Calculated properties

At the DFT-r2SCAN level, Ga4Yb in C2/m shows a cell volume per atom of 19.3 A^3/atom. When Ga4Yb (C2/m) is measured, the volume is 19.96 Å³/atom (293 K, diffraction).
According to DFT-r2SCAN, NiCo2Zr in P4/mmm has a cell volume per atom of 13.0 A^3/atom.
According to DFT-r2SCAN, Ni12BaP6 in R-3m has a cell volume per atom of 13.0 A^3/atom.
According to r2SCAN+rVV10, C4H6FKN2O6S in P-1 has a cell volume per atom of 10.1 A^3/atom. In the lab, C4H6FKN2O6S (P-1) shows a volume of 10.62 Å³/atom (diffraction).